Computed values

optB88-vdW predicts that HfSSe (P63mc) has a mean atomic volume of 24 Å³/atom.
evGW@r2SCAN predicts that Sr2IrH5 (I4mm) (+3.6% uniaxial strain along [001], other dimensions held) has a computed band-gap energy of 2.0 eV.
PBEsol gives NiSc (Pm-3m, No. 221) (remark: without LO-TO splitting) a highest optical phonon frequency at Γ of 201 cm-1.
PBEsol gives CaAuO2 (C2/m) (on the lattice of SrAuO2) a lowest zone-center optical phonon frequency (negative if imaginary) of 50.61 cm-1, an average high-frequency dielectric constant of 6.958 and a polarization-averaged long-wavelength refractive index of 2.638.
PBEsol predicts that InZnAu (F-43m, No. 216) (remark: doubtful: two programs disagree under PBEsol) has a λe-ph of 0.502.
r2SCAN predicts that CdSc2 (P6_3/mmc, No. 194) (remark: without LO-TO splitting) has a highest optical phonon frequency at Γ of 257 cm-1.
SG4 gives In2BSb3 (P3m1, No. 156) a mean atomic volume of 29 Å³/atom.
PBEsol gives Li4TiSnO6 (C2/m) an εs of 20.
PBEsol predicts that Pd3Zn (P-6m2) (on the lattice of Cu3Zn) has a ρ(300 K) of 3 μΩ·cm.
r2SCAN gives W2HfS6 (P-31m, No. 162) a DOS within ~0.2 eV of EF of 0.451 states/eV per atom.
r2SCAN predicts that hexagonal InGaO3 (P63/mmc) (+0.75% shear strain between [0001] and [11-20]) (remark: without LO-TO splitting) has a highest optical phonon frequency at Γ of 674 cm-1.
r2SCAN+D3(BJ)-ATM gives CaZnCl4 (I41/a) a mean atomic volume of 23 Å³/atom.
AM05 predicts that ZnNiLa2 (R3m, No. 160) has a DOS within ~0.2 eV of EF of 0.956 states/eV per atom and a ⟨vF⟩ of 2.593 10⁵ m/s.
PBEsol predicts that AuCd-type IrMo ((001) biaxial strain, ε = +1%) has a mean atomic volume of 15 Å³/atom. As measured, unstrained IrMo (Pmma) has a volume of 14.64 Å³/atom (diffraction).
HSE06 predicts that Ag4CaBaS4 (C2/m, No. 12) (remark: doubtful: it includes the strain energy of another functional's geometry) has a mixing energy relative to CaAg2S2 and BaAg2S2 in the P-3m1 structure of 20.71 meV atom⁻¹.
LDA predicts that Cr3Si (Pm-3n) (-1.2% biaxial strain in the (110) plane) has a mean atomic volume of 11 Å³/atom. Measurements on unstrained Cr3Si (Pm-3n) find a volume of 11.81 Å³/atom (diffraction).